DFT-PBEsol gives the (110) surface of Fe2CoNi [P4/mmm] (8.1 Å film) a work function Φ of 4.9 eV.

DFT-PBEsol predicts that the (100) surface of NiPtSi<sub>2</sub> [Pmn2<sub>1</sub>] (film thickness 3.5 Å) has a work function Φ of 4.6 eV.

When Co (fcc, Fm-3m) is measured, the work function is 5 eV. DFT-PBE predicts that the (110) surface of fcc Co (film thickness 5.0 Å) has a work function Φ of 4.4 eV.

DFT (r2SCAN) predicts that the (110) surface of W<sub>6</sub>C<sub>5</sub> [C2/m] (film thickness 4.4 Å) has a work function Φ of 4.3 eV.

DFT (r2SCAN) predicts that the (11-20) surface of Al<sub>3</sub>NiPt [P3m1] (film thickness 6.2 Å) has a work function Φ of 4.7 eV.

DFT-PBE gives the (11-20) surface of Si<sub>2</sub>CGe [R3m] (film thickness 6.6 Å) a work function Φ of 4.5 eV.

In experiments on IrTe2 (P-3m1), the work function is 5.3 eV (single crystal, (001) face, 298 K, photoemission secondary-electron edge). DFT-PBE gives a sheet of IrTe2 [P-3m1] (2 layers) a work function Φ of 4.7 eV.

rVV10 gives the (0001) surface of Ir3Pt [P63/mmc] (9.0 Å film) a work function Φ of 5.7 eV.